As measured, Ca3SiO (Pnma) has a volume of 20.98 Å³/atom (diffraction).
Task: estimate the HSE result for Ca3SiO (Pm-3m).
Answer: V/N 20.9 Å^3/atom

Q: What does PET-MAD-S 1.6 (machine-learned potential) give for MoV$_{2}$Si (Ama2, orthorhombic)?
A: The V/N is 13.4 Å^3/atom.

Task: estimate the r²SCAN result for In$_{3}$Ni (P4$_{2}$/mnm, tetragonal).
Answer: V/N 21.1 Å^3/atom

Task: estimate the r²SCAN-L result for Yb2PdIr3 (R-3m).
Answer: V/N 17.8 Å^3/atom

Task: estimate the DFT-LDA result for Rb2SiH5F (I4mm).
Answer: V/N 13.6 Å^3/atom

Q: What does r²SCAN give for AlZn$_{2}$Pt$_{5}$ (Pbam, orthorhombic)?
A: The V/N is 14.5 Å^3/atom.

Q: What does GGA-PBEsol give for ordered BaMnAl$_{2.5}$In$_{0.5}$ (I4/mmm, tetragonal)?
A: The V/N is 21.8 Å^3/atom.

Task: estimate the r²SCAN result for ordered PbS$_{0.6}$Te$_{0.4}$ (R$\bar{3}$m, rhombohedral).
Answer: V/N 29.7 Å^3/atom

Q: What does r²SCAN give for RbTlI2 (R-3m)?
A: The V/N is 47.3 Å^3/atom.

Experiment gives AlAgSe2 (I-42d) a volume of 23.83 Å³/atom (diffraction).
Q: What does TM give for AlAgSe$_{2}$ (R$\bar{3}$m, rhombohedral)?
A: The V/N is 22.5 Å^3/atom.

Task: estimate the SevenNet-0 (machine-learned potential) result for Ce2Pd2Cd (P4/mbm).
Answer: V/N 23.4 Å^3/atom

Experimentally, Ba3SnO (Pm-3m) has a volume of 32.34 Å³/atom (diffraction).
Q: What does MACE-MPA-0 (machine-learned potential) give for antiperovskite Ba3SnO (Pm-3m)?
A: The V/N is 33.2 Å^3/atom.

Q: What does r²SCAN give for ordered ZrPtSn$_{0.25}$Ge$_{0.25}$Si$_{0.5}$ (Pm, monoclinic)?
A: The V/N is 19.8 Å^3/atom.

Q: What does HSE03 give for AgIn$_{7}$ (P$\bar{6}$m2, hexagonal)?
A: The V/N is 25.7 Å^3/atom.

Measurements on KMnO4 (Pnma) find a volume of 16.20 Å³/atom (diffraction).
Task: estimate the GGA-PBEsol result for KMnO4 (Pnma).
Answer: V/N 15.8 Å^3/atom

Task: estimate the GGA-PBEsol result for Cd$_{3}$Se$_{2}$Te (Imm2, orthorhombic).
Answer: V/N 30.0 Å^3/atom

Task: estimate the GGA-PBEsol result for Ta3NbZn12 (P-6m2).
Answer: V/N 15.2 Å^3/atom

Q: What does r²SCAN give for ScLa$_{3}$O$_{6}$ (R$\bar{3}$, rhombohedral)?
A: The V/N is 16.5 Å^3/atom.

Q: What does r²SCAN give for Cu4In4Te3SeS4 (P1)?
A: The V/N is 24.8 Å^3/atom.

Q: What does r²SCAN give for MoLiNa$_{2}$O$_{3}$F$_{3}$ (R3, rhombohedral)?
A: The V/N is 12.1 Å^3/atom.

Experimentally, AgCl (Fm-3m) has a volume of 21.33 Å³/atom (diffraction).
Q: What does PET-OMat-S (machine-learned potential) give for AgCl (P4$_{2}$/mnm, tetragonal)?
A: The V/N is 29.0 Å^3/atom.

Task: estimate the GGA-PBEsol result for Pt$_{2}$AsN$_{3}$ (P2$_{1}$, monoclinic).
Answer: V/N 11.8 Å^3/atom

Q: What does PET-OMat-S (machine-learned potential) give for Al$_{2}$InNi$_{4}$Y (C2/m, monoclinic)?
A: The V/N is 15.8 Å^3/atom.

Task: estimate the GFN1-xTB (tight binding) result for ordered Sn$_{0.25}$Si$_{0.25}$Ge$_{0.5}$C (I2$_{1}$2$_{1}$2$_{1}$, orthorhombic).
Answer: V/N 12.2 Å^3/atom

Q: What does HSE give for NiMn$_{2}$Pt$_{6}$Fe$_{3}$ (C2/m, monoclinic) (remark: not the ground state; doubtful: the cell isn't fully relaxed)?
A: The V/N is 14.5 Å^3/atom.

Q: What does PET-OMat-S (machine-learned potential) give for Ni$_{2}$TiSi$_{3}$ (I4/mmm, tetragonal)?
A: The V/N is 13.5 Å^3/atom.

Q: What does GGA-PBEsol give for Al$_{8}$Pt$_{7}$Ru (Pm$\bar{3}$m, cubic)?
A: The V/N is 14.1 Å^3/atom.

Task: estimate the r²SCAN result for NaAg3Al2B2S8 (C2).
Answer: V/N 18.9 Å^3/atom

Task: estimate the r²SCAN result for In$_{2}$Al$_{3}$As$_{4}$Bi (I$\bar{4}$m2, tetragonal).
Answer: V/N 26.7 Å^3/atom

Q: What does GGA-PBEsol give for Al$_{2}$PdZr$_{2}$ (P4/mbm, tetragonal)?
A: The V/N is 18.1 Å^3/atom.

Task: estimate the r²SCAN result for Pb3Ti2SnO9 (Cm).
Answer: V/N 13.0 Å^3/atom

Task: estimate the r²SCAN result for ordered MgAs$_{0.5}$Sb$_{1.5}$ (Cmc2$_{1}$, orthorhombic).
Answer: V/N 32.5 Å^3/atom